First-principles data

1. zinc-blende beryllium sulfide (F-43m), -2% equibiaxial strain in (001): DFT-PBEsol average volume per atom 14 Å3/atom
2. Al2CF2 (R-3m): r²SCAN+rVV10 (remark: doubtful) direction-averaged hole mass m_h (harmonic mean) 0.545 m_e
3. Ti2U (Fd-3m): DFT-r2SCAN Debye temperature from elastic constants 224.3 K
4. CaIr2Pb7 (I4/mmm): DFT-PBEsol lowest Γ-point phonon frequency excluding acoustic modes (imaginary reported as negative) 29.60 cm⁻¹
5. AgSc3Zn2 (P-3m1): DFT-PBEsol electronic density of states near the Fermi level (within about 0.2 eV) 0.914 states/eV per atom
6. Fe3Ni5Pt2 (P4/mmm): WC (remark: doubtful: it includes the strain energy of another functional's geometry) formation energy per atom -0.1 eV/atom
7. Ta2MnSe4 (C2/m), spins 120° spiral: DFT-PBEsol average distance from each atom to its closest neighbor 2.579 Å
8. CuGaPd4 (C2/m): BEEF-vdW formation energy per atom -0.4 eV/atom
9. BaFeO6Os (P-31m): DFT-HSE06 highest spin moment of any atom 3.213 Bohr magnetons
10. AgInSn (F-43m): WC electronic density of states near the Fermi level (within about 0.2 eV) 0.369 states/eV per atom, mean carrier speed at the Fermi energy 9.554 10⁵ m/s
11. AsN2PSr4Zn2 (Pm): DFT-r2SCAN formation energy per atom -1.0 eV/atom
12. ZnCuSn2O6 (R3): DFT-r2SCAN length of lattice vector a 5.303 Å, c lattice constant 14.03 Å, mass per unit volume 6.741 g cm⁻³, average distance from each atom to its closest neighbor 2.039 Å
13. CrWRh10 (Cm), on the lattice of CrWCo10: DFT-r2SCAN electronic density of states near the Fermi level (within about 0.4 eV) 0.717 states/eV per atom
14. Np2Te5 (P42/nmc), +1.5% uniaxial strain along [110]: DFT-HSE06 electronic density of states near the Fermi level (within about 0.4 eV) 0.536 states/eV per atom, spin polarization near the Fermi level 46.88 %, highest spin moment of any atom 3.716 Bohr magnetons
15. NbTa5 (P-3m1), -0.75% uniaxial strain parallel to [0001]: vdW-DF3-opt1 electronic density of states near the Fermi level (within about 0.2 eV) 1.312 states/eV per atom
16. ScCoGeC (Pmc21): DFT-r2SCAN mass per unit volume 5.494 g cm⁻³, average distance from each atom to its closest neighbor 2.008 Å, length of lattice vector a 3.558 Å, lattice parameter b 5.276 Å, c lattice constant 18.21 Å, Ge-site bond distance averaged over the first neighbor shell 1.998 Å
17. InN3SiZn (Cc), in the ZnInGeN3 lattice: DFT-HSE06 computed direct band gap 2.889 eV, direction-averaged hole mass m_h (harmonic mean) 0.778 m_e
18. BaSn2Te3 (P-3m1), +1.2% uniaxial strain parallel to [0001]: DFT-HSE06 computed E_g 1.0 eV
19. TiSn2S4Se2 (P-3m1), on the lattice of HfSn2S4Se2: HSE06+D3(BJ) computed direct band gap 1.317 eV
20. As2BaCdCs2 (C2): SevenNet-0 (machine-learned potential) formation energy per atom -0.6 eV/atom
21. CsRbCu2SSe (Amm2): DFT-HSE06 computed direct band gap 2.659 eV
22. CaO6WZr (P312): DFT-r2SCAN formation energy per atom -3.1 eV/atom
23. Al2As2GaP (Imm2): MACE-MPA-0 (machine-learned potential) formation energy per atom -0.5 eV/atom
24. Ti4IrNiAl6 (Imm2): MACE-MPA-0 (machine-learned potential) lowest Γ-point phonon frequency excluding acoustic modes (imaginary reported as negative) 75.65 cm⁻¹
25. C16H15 (P-1), P = 1 GPa: HSE06+D3(BJ) (remark: doubtful: the cell isn't fully relaxed) computed direct band gap 1.638 eV
26. YTlSeTe (P-6m2): BEEF-vdW lowest Γ-point phonon frequency excluding acoustic modes (imaginary reported as negative) 30.26 cm⁻¹
27. ZrS3 (Cmcm), +1.5% uniaxial strain along [001], other dimensions held: EV93 electron effective mass 0.84 m_e
28. GdPd2Si2 (I4/mmm), -1.5% uniaxial strain parallel to [001]: optPBE-vdW electronic density of states near the Fermi level (within about 0.2 eV) 0.548 states/eV per atom, spin polarization near the Fermi level -16.63 %, highest spin moment of any atom 6.771 Bohr magnetons, total energy per atom referenced to zero strain 1.303 meV atom⁻¹, longitudinal stress in uniaxial tension (+) or compression (−) -1.433 GPa
29. Fe9Hf2Sc (R-3m), -1.5% uniaxial strain parallel to [0001]: DFT-PBEsol mean transverse strain ε_trans 0.429 %
30. C4H5N3O5 (P-1), -1.5% equibiaxial strain in (001): HSE06+D3 length of lattice vector a 6.102 Å, lattice parameter b 6.811 Å, c lattice constant 8.429 Å, mass per unit volume 1.791 g cm⁻³, average distance from each atom to its closest neighbor 1.137 Å, shortest O nearest-neighbour distance 0.970 Å [lab value: C4H5N3O5 (P-1): a = 6.302, b = 6.923, c = 8.233 Å (single crystal, 170 K, single-crystal X-ray diffraction, on the paper's own axes)]
31. CoH6K2Mg (P-3m1): DFT (LDA) electronic density of states near the Fermi level (within about 0.2 eV) 0.245 states/eV per atom
32. HfIr2Sc (Fm-3m): SCAN formation energy per atom -1.1 eV/atom